Q: What does r²SCAN give for ZrSiO4 (I4_1/amd, #141)?
A: The highest zone-centre vibrational wavenumber excluding the longitudinal-optical (LO) shift is 1011 cm^-1, the strongest IR line intensity at 770–1250 cm⁻¹ normalized to the sum over the entire spectrum is 40 %, the IIR of the most intense line in the range 770–1250 cm⁻¹ is 2537 km/mol per formula unit, the integrated infrared intensity per unit volume over the 770–1250 cm⁻¹ region is 54.76 km/mol per Å³ and the frequency of the most intense IR-active phonon from 770 to 1250 cm⁻¹ is 868 cm^-1.
In the lab, it shows a highest zone-centre phonon of 1008 cm⁻¹ (zircon, tetragonal, Raman spectroscopy).

Q: What does Eliashberg theory (on r²SCAN's linear response, with PBEsol's spin-orbit correction) give for ReB2-type WB2 (P63/mmc) (spin-orbit: if heavy)?
A: The r2SCAN-based isotropic Migdal–Eliashberg critical temperature corrected for spin-orbit interaction where applicable is 0.0 K, the superconducting transition temperature from anisotropic Eliashberg theory in r2SCAN, including any correction for spin-orbit coupling is 0.0 K, the electron-phonon coupling constant λ is 0.14, the Allen–Dynes logarithmic average frequency is 33.0 meV, the Sommerfeld coefficient γ (r2SCAN, SOC-corrected where applicable) is 0.90 mJ/(mol K²) and the product λ⟨ω²⟩ of EPC constant and mean square phonon frequency in r2SCAN, with any SOC correction is 384 meV².